When Ba2ReO4 [I4/mmm] is calculated with r2SCAN, the calculated band-gap energy is 1.14 eV.
We ran HSE06 on GeNBr [Pca21] and found that its calculated band-gap energy is 3.96 eV.
We ran r²SCAN+D3 on monoclinic Sb₆O₁₃ [C2] and found that its calculated band-gap energy is 2.17 eV.
We ran r2SCAN on tetragonal K₇Ba₄Bi₅ [I4̄] and found that its calculated band-gap energy is 1.02 eV.
We ran HSE06 on monoclinic YAuO₂(SeO₄) [C2/m] and found that its calculated band-gap energy is 3.32 eV.
When monoclinic BaSrP₂Se₆ [P2₁] is calculated with HSEsol, the calculated band-gap energy is 3.16 eV.
Experimentally, YH3 (P63cm) has an optical gap of 2.66 eV (at room temperature, by optical transmission, on an epitaxial film). We ran QSGW on hexagonal YH₃ [P6₃cm] and found that its calculated band-gap energy is 1.46 eV.
When orthorhombic ThTeCl₂ [Cmc2₁] is calculated with HSE06, the calculated band-gap energy is 2.40 eV.
We ran HSE06 on monoclinic MgSn₂F₆ [P2₁/c] and found that its calculated band-gap energy is 5.00 eV.
When orthorhombic RbPbF₃ [Pnma] is calculated with HSE06, the calculated band-gap energy is 5.61 eV.
When tetragonal RbMnO₄ [I4₁/a] is calculated with HSE06, the calculated band-gap energy is 3.24 eV.
We ran r2SCAN on tetragonal Zr₃Mn₂ [I4/mmm] and found that its calculated band-gap energy is 0.00 eV.